As measured, Kr (Fm-3m) has a band gap of 11.6 eV (exciton series limit in absorption and reflection). evGW0@r²SCAN predicts that Kr (Im-3m) has a theoretical smallest direct gap of 12.22 eV.
revTPSS gives HfTiSiGe (P21/m) a theoretical band gap of 0.00 eV.
HISS gives V2SSe3 (Pmm2, #25) a magnetic moment of 0.33 μB/atom.
HISS predicts that Fe3As2O8 (P-1, #2) ((001) in-plane biaxial strain of -1%) has a magnetic moment of 0.92 μB/atom.
DFT (LDA) gives Ni3CrS4 (P-43m, #215) a volume of 16.2 Å³/atom.
PBEsol+U+D3 gives BiCuO2 (P21/m, #11) a volume of 15.8 Å³/atom.
DFT (LDA) predicts that CS2 (Pbcn) has a theoretical band gap of 2.26 eV.
DFT-r2SCAN gives Pd4V3Ta (Pmm2, #25) a formation energy of -0.24 eV/atom.